Computed values

## sodium hexatitanate (Na₂Ti₆O₁₃) in C2/m
HSE06+D3 results
theoretical band gap: 4.8 eV
measured: band gap 3.5 eV (powder)

## sanmartinite (zinc tungstate)
GGA-PBE results
theoretical band gap: 2.9 eV

## SbO2 in Pna21
BLYP results
theoretical band gap: 1.7 eV
measured: band gap 3.26 eV (powder, UV-vis absorption at room temperature)

## strontium bismuth niobate (SrBi₂Nb₂O₉) in Cmc2₁
HSE results
theoretical band gap: 3.8 eV
measured: band gap 3.43 eV (powder, UV-visible absorption edge)

## Ag₂RbS₄Sb in P3₂21, r2SCAN+rVV10 optimized structure
r²SCAN0 results
theoretical band gap: 2.6 eV

## BaFe12O19 in P63/mmc, on the r2SCAN+U structure
mTASK results
theoretical band gap: 2.2 eV

## rock-salt lithium chloride in Fm3̄m, r2SCAN-optimized structure
CAM-B3LYP results
theoretical band gap: 10.9 eV
measured: band gap 9.4 eV (NaCl structure)

## calomel (dimercury dichloride)
r²SCAN0 results
theoretical band gap: 4.7 eV
measured: band gap 3.5 eV

## AsBrHg₃S₄ in P6₃mc, r2SCAN-optimized structure
evGW0 results
theoretical band gap: 2.8 eV
measured: optical gap 2.43 eV (taken as an indirect gap, at room temperature, from a Tauc plot of absorption, on a single crystal)

## BaIn₂O₄ in P2₁/c, r2SCAN-optimized structure
HSE06 with spin-orbit coupling results
theoretical band gap: 2.7 eV
measured: band gap 2.8 eV (monoclinic, powder, diffuse reflectance)

## europium hexaboride (EuB₆) in Pm3̄m, r2SCAN-optimized structure
HISS results
theoretical band gap: 0.0 eV

## CdI2-type titanium dichloride in P3̄m1
LAK results
remark: it relaxed far from the starting structure
theoretical band gap: 1.1 eV